Calculated properties

SevenNet-l3i5 (machine-learned potential) predicts that intermetallic SrLaAu<sub>2</sub>Sn<sub>2</sub> in C2/m has a V/N of 28.3 Å³ per atom.
HSEsol predicts that BaIrGeO<sub>6</sub> in P312 (remark: not the ground state) has a V/N of 14.2 Å³ per atom.
DFT-PBEsol predicts that lautite (CuAsS) has a V/N of 18.9 Å³ per atom. Measurements on it find a volume of 19.35 Å³/atom (298 K, diffraction).
rVV10 predicts that W<sub>2</sub>Se<sub>2</sub>STe in Cm has a V/N of 22.0 Å³ per atom.
PET-OMat-S (machine-learned potential) gives LaGaTe<sub>2</sub> (lanthanum gallium telluride) in Pmc2<sub>1</sub> a V/N of 29.9 Å³ per atom.
rVV10 predicts that LaSeCl in Pmmn has a V/N of 30.1 Å³ per atom.
DFT-PBEsol predicts that MgHg<sub>4</sub>Se<sub>2</sub>Te<sub>3</sub> in R3m has a V/N of 31.9 Å³ per atom.
DFT-r2SCAN predicts that MgIrNi<sub>2</sub>C (magnesium iridium nickel carbide) in P4/mmm has a V/N of 11.8 Å³ per atom.
DFT-PBEsol predicts that SrRuTeO<sub>6</sub> in P312 has a V/N of 14.1 Å³ per atom.
r²SCAN+SOC gives CuAl5 in Pmmm a V/N of 15.1 Å³ per atom.
DFT-PBEsol gives In<sub>4</sub>NAs<sub>3</sub> in R3m (under biaxial strain of -0.8% in the (0001) plane) a V/N of 24.5 Å³ per atom.
DFT-HSE06 predicts that CoGe2 in Cmce (-0.75% biaxial strain in the (001) plane) has a V/N of 13.7 Å³ per atom.